Task: estimate the DFT (PBEsol) result for ZnCdAl4O8 [F-43m].
Answer: volume 10.1 Å³/atom

Task: estimate the WC result for Al1 Ru3 Ti2 [P-3m1, trigonal].
Answer: density of states within about 0.4 eV of the Fermi level 0.452 states/eV per atom

Q: What does DFT (PBEsol) give for CdZnSe2 [P3m1]?
A: The formation energy is -0.58 eV/atom.

Task: estimate the DFT (PBEsol) result for the (0001) surface plane of β-silicon nitride (d_slab = 4.4 Å).
Answer: electron affinity 4.69 eV
Experiment gives Si3N4 (amorphous) an electron affinity of 2 eV.

Q: What does r2SCAN meta-GGA give for the (11-20) surface plane of niccolite (nickel arsenide) (d_slab = 5.4 Å) (remark: doubtful: it includes the strain energy of another functional's geometry)?
A: The surface energy is 1.16 J/m2.

Task: estimate the r2SCAN meta-GGA result for Sb3 Si1 Zr5 [P63/mcm, hexagonal].
Answer: density of states within about 0.4 eV of the Fermi level 0.410 states/eV per atom

Q: What does DFT (PBEsol) give for diplatinum silicide [P31m, trigonal]?
A: The lattice constant a is 6.491 Å and the lattice constant c is 3.545 Å.

Task: estimate the r2SCAN meta-GGA result for the (10-10) surface of hcp Ru [P63/mmc] (9.3 Å film).
Answer: work function 4.73 eV
As measured, it has a work function of 4.6 eV (single crystal, (10-10) face, recommended from several methods).

Q: What does DFT (PBE) give for a (11-20) slab of tantalum carbide (approximately 8 Å thick, with W on the outermost Ta sites)?
A: The work function is 4.58 eV.

Task: estimate the PBE0@PBE result for the (100) surface of theta-Al2O3 [C2/m] (5.8 Å film).
Answer: calculated band gap 6.72 eV
As measured, bulk Al2O3 (θ, C2/m) has a band gap of 7.4 eV.

Q: What does PET-OMat-S (machine-learned potential) give for Cu3Sn [P63/mmc]?
A: The volume is 14.5 Å³/atom.
As measured, Cu3Sn (Cmcm) has a volume of 14.27 Å³/atom (293 K, diffraction).

Task: estimate the revTPSS result for the (110) surface plane of zinc-blende indium phosphide (d_slab = 8.4 Å).
Answer: calculated smallest direct gap 1.345 eV
Measurements on bulk InP (zincblende, F-43m) find a band gap of 1.34 eV (300 K).

Task: estimate the WC result for the (001) surface plane of C11b tungsten disilicide (d_slab = 11.7 Å) (remark: doubtful: it includes the strain energy of another functional's geometry).
Answer: surface energy 2.71 J/m2

Q: What does PBE+D3(BJ) give for S substituting for Br (site 2 of 4) in HfZrBr8 [P2] (1 in 32)?
A: The net spin moment of the cell is 1 μB and the largest spin moment on one atom is 0.480 μB.

Task: estimate the DFT (PBEsol) result for Mo1 Te8 Zr1 [P422, tetragonal] (remark: without LO-TO splitting).
Answer: highest zone-center phonon 220 cm-1

Q: What does PET-OMat-S (machine-learned potential) give for In at the Mg position (next to 1 S and 3 Se) in Mg3 S1 Se2 [Imm2, orthorhombic] (substitution level 1/15)?
A: The substitution energy is 2.24 eV.